Simulation summary

When an ultrathin sheet of ordered W0.5Mo0.5Se1.5Te0.5 is calculated with DFT-LDA, the computed E_gap is 1.31 eV.

When the rhombohedral ordered AlP0.5Sb0.5(11-20) surface in R3m (10.3 Å thick) is calculated with hybrid DFT (HSE06), the computed E_gap is 0.95 eV.

When an ultrathin sheet of tetragonal gold(I) bromide (AuBr) in P42/ncm (3 layers thick) is calculated with rev-vdW-DF2, the computed E_gap is 1.46 eV.

We ran DFT-LDA on the trigonal AlIn2NP2(11-20) surface in P3m1 (3.8 Å thick) and found that its computed E_gap is 1.79 eV.

When Cd2Zn3S3Te2 in R3m is calculated with PBE+D3, the computed E_gap is 0.00 eV.

We ran HSE06@PBE on an ultrathin sheet of trigonal ordered GaTe0.5Se0.5 in P3m1 (3 layers thick) and found that its computed E_gap is 1.35 eV. Experiment gives GaTe0.5Se0.5 (alloy, monoclinic, C2/m) a band gap of 1.8 eV (nanostructure, photoluminescence).

When 2H-SnS2 in P-3m1 is calculated with r2SCAN+rVV10, the computed E_gap is 1.73 eV. Experiment gives it a band gap of 2.3 eV (hexagonal).

When Zn3CdAs8 in C222 is calculated with DFT (PBEsol), the computed E_gap is 0.28 eV.